First-principles data

compound	space group	observed	functional	remark	volume [Å³ per atom]
Li4H3O3Br	P21/m	volume = 12.19 Å³/atom (diffraction)	SevenNet-0 (machine-learned potential)	-	12.5
ZrSc$_{7}$N$_{8}$	Fm$\bar{3}$m	-	PBE	-	11.5
CdAl2Se4	C2	CdAl2Se4 (I-4): volume = 25.20 Å³/atom (diffraction)	PBEsol	-	25.3
ordered Mg$_{0.5}$Zn$_{0.5}$Sn$_{0.5}$Si$_{0.5}$O$_{3}$	R3	-	MACE-MPA-0 (machine-learned potential)	-	10.6
Li$_{2}$MgAg$_{3}$	P$\bar{3}$m1	-	PBE	-	17.0
HfGeSi$_{4}$N$_{8}$	Pm	-	PET-OMat-S (machine-learned potential)	-	12.0
alpha-quartz GeO$_{2}$	-	volume = 13.54 Å³/atom (298 K, diffraction)	PW91	-	14.0
ErAs	Fm-3m	volume = 23.54 Å³/atom (diffraction)	PBEsol	not the ground state	23.4
PdNiGe$_{2}$	P2$_{1}$/m	-	PBE	-	15.2
Pd$_{6}$InPb	P4/mmm	-	LDA	-	15.7
ordered Al$_{0.75}$Ga$_{0.25}$N	Pm	-	PBE	-	10.9
clinopyroxene MgGeO$_{3}$	-	volume = 10.88 Å³/atom (293 K, diffraction)	PBE	-	11.4
Ge-I	-	volume = 22.63 Å³/atom (298 K, diffraction)	PBE	-	24.0
ordered Mg$_{1.5}$Hg$_{0.5}$GeSe$_{4}$	C2	-	PET-OMat-S (machine-learned potential)	-	27.3
NaAsF6	Fm-3m	-	PBEsol+D3	-	16.8
TaMo$_{3}$CN$_{3}$	P3m1	-	r2SCAN	-	10.3
3C-GaP	-	volume = 20.24 Å³/atom (diffraction)	PBEsol	-	20.2
MnFeNi6	P4/mmm	-	PET-OMat-S (machine-learned potential)	-	11.2
WVO$_{4}$	Cmmm	-	PET-OMAD-S (machine-learned potential)	-	10.3
AgZn	R-3m	AgZn (Pm-3m): volume = 15.72 Å³/atom (diffraction)	PBE	-	16.4
TeSe$_{3}$	Cmmm	-	PBEsol	-	23.9
Mn$_{2}$NiCuSb$_{2}$	P$\bar{4}$m2	-	PBEsol	-	17.2
ordered ZnSe$_{0.5}$S$_{0.5}$	P3m1	-	r2SCAN	-	21.1
tetragonal SrTiO$_{3}$	I4/mcm	volume = 11.84 Å³/atom (diffraction)	r2SCAN	-	11.9